DFT results

S1 Se3 Ta1 W1 [P3m1, no. 156]
functional: optB88-vdW
mean density of states in a window of roughly ±0.4 eV centred on E_F: 0.363 states/eV per atom

ZnSnAsSb [R3m], (11-20) surface, 4.3 Å film
functional: r2SCAN
ionization potential (IP): 5.10 eV

Ge1 Li1(110) surface [I41/a, no. 88], t_film = 10.5 Å
functional: PBEsol
work function Φ: 3.78 eV

Ba2TaSnO6 [P4/mmm], Bi substituting for Ta, 1 in 4
functional: PBE
energy of substitution: 3.67 eV

Mo1 Ti1(010) surface [Cmmm, no. 65], t_film = 11.7 Å
functional: PBE
surface energy: 2.17 J/m2

zinc-blende hafnium(IV) carbide(110) surface [F-43m, no. 216], t_film = 8.9 Å
functional: LDA
remark: doubtful: it includes the strain energy of another functional's geometry
surface energy: 2.33 J/m2
expt.: HfC (phase not stated): mean surface energy = 1.825 J/m² (1773 K, multiphase equilibrium)

Li2 O6 Ti1 W1 [R3, no. 146], vanadium replacing W, sublattice concentration 1/4
functional: WC
remark: doubtful
M_tot per cell: 0.946 Bohr magnetons
largest on-site spin moment: 0.135 Bohr magnetons

gallia, (0001)-cut slab, approximately 9 Å thick, with Lu on the outermost Ga sites
functional: HSE06@PBE
theoretical band gap: 3.21 eV

Nb1 O4 Ti1(010) surface [Cmmm, no. 65], t_film = 6.7 Å
functional: PBEsol
work function Φ: 3.99 eV

MgZn3S4 [P3m1], neutral S vacancy (site 1 of 4), under +1% of biaxial strain in the (0001) plane, 32-atom cell
functional: HSE06@PBE
theoretical largest energy gap near the Fermi level: 2.341 eV
theoretical gap between the highest occupied and lowest unoccupied levels: 2.341 eV
expt.: Zn0.75Mg0.25S (alloy, P63mc): band gap = 3.95 eV (film, 300 K, optical transmission)

2H-gold(10-10) surface, t_film = 15.1 Å
functional: r2SCAN
mean density of states in a window of roughly ±0.4 eV centred on E_F: 0.307 states/eV per atom

Ge1 Mo1 Si3 W1 [Cm, no. 8], Ga replacing Ge, Ga doping level: 25%
functional: PBEsol
mean density of states in a window of roughly ±0.4 eV centred on E_F: 0.220 states/eV per atom

Ti2CSn MAX phase, neutral C self-interstitial, 32-atom supercell, +1.6% in-plane biaxial strain, (0001)-oriented in the ordered crystal's frame, pure-element reservoirs
functional: PBEsol
formation enthalpy: 2.55 eV

P2 Si1 Sn1, two-dimensional crystal
functional: PBE0@PBE
theoretical band gap: 2.61 eV

Janus PtSSe
functional: PBE+D3(BJ)
ΔE_f: -0.41 eV atom⁻¹

Al2 Ca1 Si2 [P-3m1, no. 164], Ga replacing Si, Ga doping level: 25%
functional: PBEsol
lattice parameter a: 4.120 Å
unit-cell parameter c: 7.160 Å
change in average atomic volume: 1.758 %

Cd2 Cl1 P1 [P3m1, no. 156], two-dimensional crystal, layer count 1
functional: SevenNet-0+D3(BJ) (machine-learned potential)
ΔE_f: -0.33 eV atom⁻¹

Mg5 O6 Zn1(100) surface [C2/m, no. 12], t_film = 12.8 Å
functional: PBE
surface energy: 0.87 J/m2

Al6 As3 P2 Sb1 [Cm, no. 8]
functional: PBE
ΔE_f: -0.45 eV atom⁻¹

Al3 As7 Ga4 [Cm, no. 8], Ge replacing Al (site 2 of 3), sublattice concentration 1/6
functional: PBE
theoretical largest energy gap near the Fermi level: 0.382 eV
theoretical gap between the highest occupied and lowest unoccupied levels: 0.000 eV

boron nitride [P-6m2, no. 187], two-dimensional crystal, layer count 1
functional: LDA
theoretical min. direct gap: 4.532 eV
expt.: BN (hexagonal (layered), P63/mmc): smallest direct gap = 6.42 eV (film, 300 K, photocurrent excitation spectroscopy)

rutile germanium oxide [P42/mnm, no. 136], neutral O monovacancy, in-plane strain: -2% biaxial, plane: (001), cell size: 24 atoms, μ_Ge at the Ge-rich limit
functional: PET-OMat-S (machine-learned potential)
formation enthalpy: 2.10 eV

Au1 Lu1 Sn1, (110)-cut slab, approximately 7 Å thick, with Hg on the outermost Au sites
functional: LDA
work function Φ: 4.54 eV

Ag1 Au4 In5 [Pm, no. 6]
functional: PBEsol
ΔE_f: -0.14 eV atom⁻¹

In1 N3 Sc2(100) surface [C2/m, no. 12], t_film = 14.4 Å
functional: CHGNet 0.3.0+D3(BJ) (machine-learned potential)
surface energy: 1.48 J/m2

In2 N5 Sc3(100) surface [C2/m, no. 12], t_film = 9.3 Å
functional: rev-vdW-DF2
electron affinity (EA): 3.91 eV

hexagonal lanthanum(III) oxide(0001) surface [P-3m1, no. 164], t_film = 18.1 Å
functional: MACE-MPA-0+D3(BJ) (machine-learned potential)
surface energy: 0.98 J/m2

Pb2Bi2Te5 [P-3m1], In substituting for Pb, 1 in 8
functional: PBE
remark: doubtful: it includes the strain energy of another functional's geometry
energy of substitution: 0.25 eV

Si3CGe2 [I-4m2], neutral Si-on-Ge antisite, 30-atom cell
functional: PBEsol
avg. 1NN radial relaxation around the defect (+ outward, − inward): -0.077 Å
largest atomic shift in the host crystal: 0.084 Å

Ti2GaC MAX phase
functional: vdW-DF-cx
mean density of states in a window of roughly ±0.4 eV centred on E_F: 0.378 states/eV per atom

orthorhombic nickel monogermanide(100) surface [Pnma, no. 62], t_film = 13.5 Å
functional: LDA
work function Φ: 4.88 eV

SnSi5 [Imm2]
functional: PET-OMat-S (machine-learned potential)
Voigt–Reuss–Hill shear modulus: 48.76 GPa
isotropic Young's modulus in the Voigt–Reuss–Hill (VRH) scheme: 120.4 GPa
Poisson's ratio from the Hill-averaged bulk and shear moduli: 0.234
empirically predicted hardness H_V: 7.363 GPa
aggregate compressional wave velocity V_P: 6.646 km/s
polycrystalline shear wave velocity: 3.916 km/s